| Formula | Space group | experiment | Functional | Remark | Magnetization M [μB/atom] |
|---|---|---|---|---|---|
| Ni$_2$MgY$_2$ | P4/mbm | - | GGA-PBE | - | 0.00 |
| Rh$_3$Dy$_2$Si | R$\bar{3}$m | - | GGA-PBE | 4f moments left out | 0.00 |
| W$_3$Ta | P4/mmm | - | GGA-PBE | - | 0.00 |
| Li4UZrN4 | C2/m | - | r²SCAN | - | 0.00 |
| NbKSe$_3$ | Cmc2$_1$ | - | r²SCAN | - | 0.00 |
| Pt5In6 | P4/mmm | - | GGA-PBE | - | 0.00 |
| SrLu$_2$O$_4$ (strontium lutetium oxide) | Cmcm | - | r²SCAN+U | - | 0.00 |
| Mn$_5$Co$_4$S$_8$Cl$_2$ | P$\bar{4}$m2 | - | r²SCAN+rVV10 | - | 0.00 |
| BeLiAs | P4/nmm | - | HSE | - | 0.00 |
| Pb2Fe2O5 | Fdd2 | - | r²SCAN+U | - | 0.00 |
| Bi$_2$K | P6$_3$/mmc | - | GGA-PBE | - | 0.00 |
| URb$_2$CsF$_7$ | P4/mbm | - | r²SCAN | the magnetic order is undecided | 0.18 |
| NbAgK$_2$S$_4$ | Fddd | - | r²SCAN+rVV10 | - | 0.00 |
| Na2CdPb | F-43m | - | r²SCAN | - | 0.00 |
| Mn$_2$CaSi$_2$ | I4/mmm | - | GGA-PBE | - | 0.00 |
| G-phase Ni$_{16}$Sc$_6$Ge$_7$ | - | - | r²SCAN | the magnetic order is undecided | 0.03 |
| WMgLuLiO$_6$ | R3 | - | r²SCAN | - | 0.00 |
| V$_6$O$_5$F$_2$ | R$\bar{3}$m | - | r²SCAN+U+rVV10 | - | 0.00 |
| TaIBr$_4$ | C2/m | - | r²SCAN+D4 | - | 0.00 |
| CoCuSrF$_7$ | C2/c | - | r²SCAN | - | 0.00 |
| UOs2 | P63/mmc | - | r²SCAN | - | 0.57 |
| Sn$_2$Au$_3$CuLi$_2$ | P3m1 | - | r²SCAN | - | 0.00 |
| Mo3S4 | P63/m | - | r²SCAN | - | 0.15 |
| FePd (iron palladium) | Fd$\bar{3}$m | FePd (alloy, Fm-3m): saturation moment per atom 1.685 μB (magnetic induction) | r²SCAN | - | 1.70 |